We ran DFT-r2SCAN on SrRuN₃ [P2/m, No. 10] and found that its maximum phonon frequency is 1644 cm⁻¹, its average phonon frequency is 389 cm⁻¹, its Debye temperature from the mean phonon frequency is 746 K, its largest gap in the vibrational density of states (VDOS) is 657 cm⁻¹, its ZPVE is 72.3 meV atom⁻¹ and its specific heat at constant volume at 298 K is 0.410 J/(g K).

Experimentally, HfZn2 (Fd-3m) has a Debye temperature of 289 K (calorimetric, low-temperature thermal measurement). We ran DFT-r2SCAN on cubic Laves phase HfZn₂ and found that its maximum phonon frequency is 279 cm⁻¹, its average phonon frequency is 140 cm⁻¹, its Debye temperature from the mean phonon frequency is 269 K, its largest gap in the vibrational density of states (VDOS) is 0 cm⁻¹, its ZPVE is 26.1 meV atom⁻¹ and its specific heat at constant volume at 298 K is 0.232 J/(g K).

We ran DFT-r2SCAN on BaMnH₉ [P6₃/mmc, No. 194] and found that its maximum phonon frequency is 2093 cm⁻¹, its maximum ωLO(Γ) is 2091 cm⁻¹, its average phonon frequency is 942 cm⁻¹, its Debye temperature from the mean phonon frequency is 1808 K, its largest gap in the vibrational density of states (VDOS) is 806 cm⁻¹ and its ZPVE is 175.3 meV atom⁻¹.

When Ni₂Sc₂O₇ [Fd-3m, No. 227] is calculated with r2SCAN+U, the maximum phonon frequency is 766 cm⁻¹, the average phonon frequency is 424 cm⁻¹, the Debye temperature from the mean phonon frequency is 814 K, the largest gap in the vibrational density of states (VDOS) is 0 cm⁻¹, the ZPVE is 78.9 meV atom⁻¹ and the specific heat at constant volume at 298 K is 0.604 J/(g K).

In experiments on IrSn4 (P3121), the Debye temperature is 255 K (single crystal, calorimetric, low-temperature specific heat). When α-IrSn₄ is calculated with DFT-r2SCAN, the maximum phonon frequency is 189 cm⁻¹, the average phonon frequency is 117 cm⁻¹, the Debye temperature from the mean phonon frequency is 225 K, the largest gap in the vibrational density of states (VDOS) is 0 cm⁻¹, the ZPVE is 21.8 meV atom⁻¹ and the specific heat at constant volume at 298 K is 0.182 J/(g K).

We ran DFT-r2SCAN on AgSnF6 [P-1] and found that its maximum phonon frequency is 645 cm⁻¹, its maximum ωLO(Γ) is 645 cm⁻¹, its average phonon frequency is 262 cm⁻¹, its Debye temperature from the mean phonon frequency is 502 K, its largest gap in the vibrational density of states (VDOS) is 23 cm⁻¹ and its ZPVE is 48.7 meV atom⁻¹.

We ran DFT-r2SCAN on Ge5Se4S [C2/m] (remark: may be too low, without LO-TO splitting) and found that its maximum phonon frequency is 226 cm⁻¹.

When MnSbSe₄ [C2/m, No. 12] is calculated with r2SCAN+rVV10, the maximum phonon frequency is 279 cm⁻¹, the average phonon frequency is 146 cm⁻¹, the Debye temperature from the mean phonon frequency is 280 K, the largest gap in the vibrational density of states (VDOS) is 0 cm⁻¹, the ZPVE is 27.1 meV atom⁻¹ and the specific heat at constant volume at 298 K is 0.290 J/(g K).

When BiRhTiO₆ [P312, No. 149] is calculated with DFT-r2SCAN (remark: may be too low, without LO-TO splitting), the maximum phonon frequency is 661 cm⁻¹.

When Ge2Se3 [R-3m] is calculated with r2SCAN+rVV10, the maximum phonon frequency is 263 cm⁻¹, the average phonon frequency is 133 cm⁻¹, the Debye temperature from the mean phonon frequency is 255 K, the largest gap in the vibrational density of states (VDOS) is 11 cm⁻¹, the ZPVE is 24.7 meV atom⁻¹ and the specific heat at constant volume at 298 K is 0.314 J/(g K).

When AgGa₅Se₄S₄ [P-42m, No. 111] is calculated with DFT-r2SCAN, the maximum phonon frequency is 369 cm⁻¹, the maximum ωLO(Γ) is 369 cm⁻¹, the average phonon frequency is 186 cm⁻¹, the Debye temperature from the mean phonon frequency is 357 K, the largest gap in the vibrational density of states (VDOS) is 25 cm⁻¹ and the ZPVE is 34.6 meV atom⁻¹.

We ran DFT-r2SCAN on LiO3 [Imm2] and found that its maximum phonon frequency is 1116 cm⁻¹, its maximum ωLO(Γ) is 1116 cm⁻¹, its average phonon frequency is 394 cm⁻¹, its Debye temperature from the mean phonon frequency is 757 K, its largest gap in the vibrational density of states (VDOS) is 257 cm⁻¹ and its ZPVE is 73.4 meV atom⁻¹.

We ran DFT-r2SCAN on Ba₂GeO₄ [Pnma, No. 62] and found that its maximum phonon frequency is 757 cm⁻¹, its maximum ωLO(Γ) is 757 cm⁻¹, its average phonon frequency is 290 cm⁻¹, its Debye temperature from the mean phonon frequency is 557 K, its largest gap in the vibrational density of states (VDOS) is 214 cm⁻¹ and its ZPVE is 54.0 meV atom⁻¹.

When Ni₂ScSbO₆ [R3, No. 146] is calculated with r2SCAN+U, the maximum phonon frequency is 714 cm⁻¹, the maximum ωLO(Γ) is 711 cm⁻¹, the average phonon frequency is 372 cm⁻¹, the Debye temperature from the mean phonon frequency is 714 K, the largest gap in the vibrational density of states (VDOS) is 36 cm⁻¹ and the ZPVE is 69.3 meV atom⁻¹.

When Ba3LaInS6 [R-3c] is calculated with r2SCAN+rVV10, the maximum phonon frequency is 305 cm⁻¹, the average phonon frequency is 156 cm⁻¹, the Debye temperature from the mean phonon frequency is 300 K, the largest gap in the vibrational density of states (VDOS) is 0 cm⁻¹, the ZPVE is 29.1 meV atom⁻¹ and the specific heat at constant volume at 298 K is 0.302 J/(g K).

When Ga₅P₃Se₃ [Pmm2, No. 25] is calculated with DFT-r2SCAN, the maximum phonon frequency is 393 cm⁻¹, the maximum ωLO(Γ) is 393 cm⁻¹, the average phonon frequency is 209 cm⁻¹, the Debye temperature from the mean phonon frequency is 401 K, the largest gap in the vibrational density of states (VDOS) is 40 cm⁻¹ and the ZPVE is 38.9 meV atom⁻¹.

When ZnSe₂O₅ [Pbcn, No. 60] is calculated with DFT-r2SCAN, the maximum phonon frequency is 895 cm⁻¹, the average phonon frequency is 343 cm⁻¹, the Debye temperature from the mean phonon frequency is 658 K, the largest gap in the vibrational density of states (VDOS) is 94 cm⁻¹, the ZPVE is 63.8 meV atom⁻¹ and the specific heat at constant volume at 298 K is 0.510 J/(g K).

We ran DFT-r2SCAN on Ba3LaRhO6 [R-3c] and found that its maximum phonon frequency is 531 cm⁻¹, its maximum ωLO(Γ) is 531 cm⁻¹, its average phonon frequency is 250 cm⁻¹, its Debye temperature from the mean phonon frequency is 479 K, its largest gap in the vibrational density of states (VDOS) is 0 cm⁻¹ and its ZPVE is 46.5 meV atom⁻¹.

We ran DFT-r2SCAN on Ga₂SeS₂ [Cc, No. 9] and found that its maximum phonon frequency is 422 cm⁻¹, its maximum ωLO(Γ) is 422 cm⁻¹, its average phonon frequency is 204 cm⁻¹, its Debye temperature from the mean phonon frequency is 391 K, its largest gap in the vibrational density of states (VDOS) is 28 cm⁻¹ and its ZPVE is 37.9 meV atom⁻¹.

We ran r2SCAN+rVV10 on B1 BaTe and found that its maximum phonon frequency is 141 cm⁻¹, its maximum ωLO(Γ) is 141 cm⁻¹, its average phonon frequency is 82 cm⁻¹, its Debye temperature from the mean phonon frequency is 157 K, its largest gap in the vibrational density of states (VDOS) is 0 cm⁻¹ and its ZPVE is 15.2 meV atom⁻¹.

We ran DFT-r2SCAN on CuSb₃(PO₄)₆ [R3, No. 146] and found that its maximum phonon frequency is 1250 cm⁻¹, its maximum ωLO(Γ) is 1249 cm⁻¹, its average phonon frequency is 511 cm⁻¹, its Debye temperature from the mean phonon frequency is 980 K, its largest gap in the vibrational density of states (VDOS) is 289 cm⁻¹ and its ZPVE is 95.0 meV atom⁻¹.

When Cs₂NiP₂S₆ [P2₁/c, No. 14] is calculated with r2SCAN+rVV10, the maximum phonon frequency is 648 cm⁻¹, the maximum ωLO(Γ) is 644 cm⁻¹, the average phonon frequency is 227 cm⁻¹, the Debye temperature from the mean phonon frequency is 435 K, the largest gap in the vibrational density of states (VDOS) is 115 cm⁻¹ and the ZPVE is 42.1 meV atom⁻¹.

We ran DFT-r2SCAN on Mg2NiCr3S8 [R-3m] (remark: may be too low, without LO-TO splitting) and found that its maximum phonon frequency is 412 cm⁻¹.

When CrTiMoO₆ [P4₂nm, No. 102] is calculated with r2SCAN+U, the maximum phonon frequency is 800 cm⁻¹, the average phonon frequency is 395 cm⁻¹, the Debye temperature from the mean phonon frequency is 758 K, the largest gap in the vibrational density of states (VDOS) is 35 cm⁻¹, the ZPVE is 73.4 meV atom⁻¹ and the specific heat at constant volume at 298 K is 0.564 J/(g K).

When SrZnPdF₆ [P312, No. 149] is calculated with DFT-r2SCAN, the maximum phonon frequency is 447 cm⁻¹, the maximum ωLO(Γ) is 447 cm⁻¹, the average phonon frequency is 230 cm⁻¹, the Debye temperature from the mean phonon frequency is 441 K, the largest gap in the vibrational density of states (VDOS) is 36 cm⁻¹ and the ZPVE is 42.8 meV atom⁻¹.

We ran DFT-r2SCAN on Cr4GeSe8 [F-43m] (remark: may be too low, without LO-TO splitting) and found that its maximum phonon frequency is 296 cm⁻¹.

When orthorhombic NaClO4 [Cmcm] is calculated with DFT-r2SCAN, the maximum phonon frequency is 1207 cm⁻¹, the maximum ωLO(Γ) is 1207 cm⁻¹, the average phonon frequency is 456 cm⁻¹, the Debye temperature from the mean phonon frequency is 876 K, the largest gap in the vibrational density of states (VDOS) is 301 cm⁻¹ and the ZPVE is 84.9 meV atom⁻¹.

We ran r2SCAN+U on Sr₂TaVO₆ [I4/m, No. 87] and found that its maximum phonon frequency is 841 cm⁻¹, its average phonon frequency is 326 cm⁻¹, its Debye temperature from the mean phonon frequency is 625 K, its largest gap in the vibrational density of states (VDOS) is 62 cm⁻¹, its ZPVE is 60.6 meV atom⁻¹ and its specific heat at constant volume at 298 K is 0.394 J/(g K).

We ran r2SCAN+rVV10 on BaPb₂(CO₃)₂F₂ [R-3m, No. 166] and found that its maximum phonon frequency is 1516 cm⁻¹, its maximum ωLO(Γ) is 1516 cm⁻¹, its average phonon frequency is 430 cm⁻¹, its Debye temperature from the mean phonon frequency is 825 K, its largest gap in the vibrational density of states (VDOS) is 334 cm⁻¹ and its ZPVE is 80.0 meV atom⁻¹.

In the lab, GeO2 (amorphous) shows a Debye temperature of 309 K (low-temperature limit). We ran DFT-r2SCAN on alpha-quartz GeO2 [P3121] and found that its maximum phonon frequency is 965 cm⁻¹, its maximum ωLO(Γ) is 965 cm⁻¹, its average phonon frequency is 429 cm⁻¹, its Debye temperature from the mean phonon frequency is 822 K, its largest gap in the vibrational density of states (VDOS) is 236 cm⁻¹ and its ZPVE is 79.7 meV atom⁻¹.

When CaPd(CO₃)₂ [R-3, No. 148] is calculated with DFT-r2SCAN, the maximum phonon frequency is 1520 cm⁻¹, the maximum ωLO(Γ) is 1520 cm⁻¹, the average phonon frequency is 543 cm⁻¹, the Debye temperature from the mean phonon frequency is 1042 K, the largest gap in the vibrational density of states (VDOS) is 295 cm⁻¹ and the ZPVE is 101.0 meV atom⁻¹.

We ran DFT-r2SCAN on MnIr3 [Pm-3m] and found that its maximum phonon frequency is 249 cm⁻¹, its average phonon frequency is 151 cm⁻¹, its Debye temperature from the mean phonon frequency is 290 K, its largest gap in the vibrational density of states (VDOS) is 0 cm⁻¹, its ZPVE is 28.1 meV atom⁻¹ and its specific heat at constant volume at 298 K is 0.150 J/(g K).